Computed values

zirconium niobium carbide Zr3NbC4 (R-3m, #166), (11-20) surface, slab thickness = 4.9 Å by DFT (PBE) => surface energy γ 3.24 J m⁻²
HfZrTiSiO8 (I-4m2) by MACE-MPA-0 (machine-learned potential) => c44 51.32 GPa, highest zone-center phonon frequency of the computed cell 907.5 1/cm, mixing enthalpy with respect to I-4m2 Zr2TiSiO8 and I-4m2 Hf2TiSiO8 -3.091 meV per atom, Poisson's ratio (Hill) 0.343, longitudinal sound velocity v_l (polycrystalline) 7.291 km/s, S-wave velocity of the polycrystalline material 3.568 km/s
lanthanum tungsten oxide La2WO6 (R-3, #148) by MACE-MPA-0 (machine-learned potential) => average volume per atom 19.3 Å3/atom [experimental value: La2WO6 (Pmn21): volume = 15.04 Å³/atom (298 K, diffraction)]
InGaTe5 (I-4), (100) surface, 7.9 Å film by DFT (PBEsol) => average nearest-neighbor distance ⟨d_NN⟩ 2.669 Å, z_max − z_min of the slab's atomic positions 7.045 Å, shortest interatomic distance 2.575 Å
gallium aluminum arsenide GaAl2As3 (Imm2, #44), (100) surface, slab thickness = 4.1 Å by DFT-LDA => valence band maximum below the vacuum level 5.59 eV
silver zinc oxide Ag2ZnO4 (I41/amd, #141), point defect Va_Zn^{0}, periodic cell with 28 atoms by DFT (PBEsol) => total spin magnetic moment of the cell 2 μ_B, max. atomic spin moment m_s 0.265 μ_B
AsGaP2Se6 (R3, #146) by rVV10 => calculated minimum direct band gap 0.824 eV
cubic perovskite SrFeO3 (Pm-3m) by DFT (PBEsol) => density of states within about 0.4 eV of the Fermi energy 0.242 states/eV per atom, spin polarization P close to the Fermi level -28.27 %, max. atomic spin moment m_s 2.941 μ_B [experimental value: ordered moment = 2.96 μB (for Fe, at 2 K, by neutron diffraction, on a single crystal)]
magnesium cadmium mercury telluride Mg2CdHgTe4 (Pm, #6), point defect Te_Hg^{0}, 32-site supercell, all Δμ = 0 relative to the elemental phases by PET-OMat-S (machine-learned potential) => ΔE_f 1.47 eV
antifluorite Be2B (Fm-3m) by RPBE (remark: doubtful: it includes the strain energy of another functional's geometry) => ΔE_f 0.07 eV per atom [experimental value: formation enthalpy = -16.7 kcal/mol (298 K)]
MgO (Fm-3m), neutral Mg vacancy, 54-atom cell by r2SCAN meta-GGA => total spin magnetic moment of the cell 2 μ_B, max. atomic spin moment m_s 0.177 μ_B
ordered PbS0.6Te0.4 (R-3m, #166) by DFT-LDA => m_e* 0.11 m₀
Zn3SeTe2 (P3m1), (11-20) surface, 6.4 Å film by HSE06@PBE => calculated energy band gap 2.52 eV
Sb4Se3Te3 (C2/m) by DFT (PBE) => ΔE_f -0.18 eV per atom
Fe2PtNi3 intermetallic (P4/mmm, #123) by MACE-MPA-0 (machine-learned potential) => bulk modulus B 194 GPa
titanium monosilicide(100) (Cmmm, #65), slab thickness = 7.2 Å by r²SCAN+rVV10 => density of states within about 0.2 eV of the Fermi energy 0.593 states/eV per atom
NiPt intermetallic (R-3m, #166), (11-20) surface, slab thickness = 4.0 Å by DFT (PBEsol) => WF 5.00 eV
Al6As2PSb3 (Cm, #8) by DFT (PBEsol) => average volume per atom 25.6 Å3/atom
disodium peroxide (P31m, #157), point defect P_O (site 1 of 2), 1/18 substitution by mBJ => total spin magnetic moment of the cell 1 μ_B, max. atomic spin moment m_s 0.366 μ_B
yttrium scandium nitride YScN2 (C2/m, #12), (010) surface, slab thickness = 6.6 Å by DFT-LDA => CBM depth below vacuum 2.14 eV
Pb2SeSnTe2(11-20) (P-3m1, #164), slab thickness = 6.6 Å by MACE-MPA-0 (machine-learned potential) => surface energy γ 0.37 J m⁻²
cesium cadmium fluoride Cs2CdF4 (I4/mmm, #139), (001) surface, slab thickness = 14.9 Å by vdW-DF-cx => calculated energy band gap 3.86 eV
Mo2Re (Fmmm), (100) surface, 6.2 Å film by vdW-DF-cx => density of states within about 0.2 eV of the Fermi energy 0.628 states/eV per atom
Ge3Si5 (P3m1), neutral Ge interstitial, 32-atom cell by vdW-DF-cx => calculated electronic gap between occupied and empty levels 0.000 eV
NiAgIn4 intermetallic (I422, #97) by SevenNet-0 (machine-learned potential) => ΔE_f -0.05 eV per atom
niobium vanadium carbide NbVC (P3m1, #156) by DFT (PBE) => density of states within about 0.4 eV of the Fermi energy 0.609 states/eV per atom
scandium aluminum nitride ScAl5N6 (R3, #146), point defect Va_N^{0} (site 1 of 4), 24-site supercell, all Δμ = 0 relative to the elemental phases by DFT (PBE) => ΔE_f 5.53 eV
Pt3Au2Cu intermetallic, slab model of the (100) surface, ~9 Å thick, indexed on the ordered crystal's axes by r2SCAN meta-GGA (remark: doubtful) => density of states within about 0.2 eV of the Fermi energy 0.609 states/eV per atom
δ-TiH2 (Fm-3m), (110) surface, 4.7 Å film by DFT (PBEsol) => calculated energy band gap 0.00 eV [experimental value: bulk TiH2 (Fm-3m): band gap = 0 eV (metallic, no gap)]
scheelite-type PbWO4 (I41/a) by DFT (PBEsol) => mean clamped-ion dielectric constant 5.117, long-wavelength index of refraction (isotropic average) 2.262, n_e − n_o -0.074 [experimental value: electronic permittivity = 4.3 (single crystal, in the basal plane, 293 K, infrared reflectivity oscillator fit), refractive index = 2.269 (stolzite, at 589 nm), size of the birefringence = 0.08 (stolzite, at 589 nm)]
Ag2PdSn intermetallic (Pmmn, #59), (100) surface, slab thickness = 7.0 Å by DFT (PBE) => density of states within about 0.2 eV of the Fermi energy 0.382 states/eV per atom
HfZrGeSiO8 (I-4) by AM05 (remark: doubtful: it includes the strain energy of another functional's geometry) => mixing enthalpy with respect to I-4 Zr2GeSiO8 and I-4 Hf2GeSiO8 0.128 meV per atom